{"formula": "CoSeBr", "sg": "C2/m", "case": "nanosheet, 2-layer", "xc": "HISS", "mean electron effective mass [m_e]": 0.47}
{"formula": "chalcopyrite MgSiAs2", "sg": "I-42d", "case": "Au substituting for Si, 10% Au", "lab value": "undoped MgSiAs2 (I-42d): band gap = 1.83 eV", "xc": "DSH", "remark": "doubtful", "theoretical widest gap near the Fermi level [eV]": 0.949, "net spin moment of the cell [μB]": 3, "largest spin moment on one atom [μB]": 0.275}
{"formula": "V3PO7", "sg": "R3m", "xc": "DFT-PBEsol", "formation energy [eV/atom]": -2.2}
{"formula": "ScInS2", "case": "(11-20) film, about 7 Å thick (on the ordered crystal's own axes), with Te for the outermost S", "xc": "hybrid DFT (HSE06)", "ionization energy [eV]": 5.0}
{"formula": "ZrSn3S8", "sg": "P3m1", "case": "In substituting for Sn (site 1 of 3), 1 in 9", "xc": "r2SCAN+D3(BJ)", "theoretical widest gap near the Fermi level [eV]": 1.064, "theoretical gap between filled and empty levels [eV]": 0.000}
{"formula": "gold silver germanide Au6Ag2Ge", "sg": "Cmmm", "case": "(110) face, 13.8 Å thick", "xc": "DFT (LDA)", "remark": "doubtful: it includes the strain energy of another functional's geometry", "surface energy [J/m2]": 1.3}
{"formula": "Ga4In4SSe7", "sg": "Cm", "case": "Ga-site Fe (site 1 of 4), 1-in-8 replacement", "xc": "rVV10", "remark": "doubtful: the moment doesn't fit the electron count, so bands are partly filled on this k-mesh", "net spin moment of the cell [μB]": 3.111, "largest spin moment on one atom [μB]": 2.876}
{"formula": "intermetallic Cu2Sn", "sg": "P4/nmm", "case": "Sn-site Ge, 1-in-8 replacement", "xc": "r2SCAN+SOC", "density of states within about 0.4 eV of the Fermi level [states/eV per atom]": 0.307}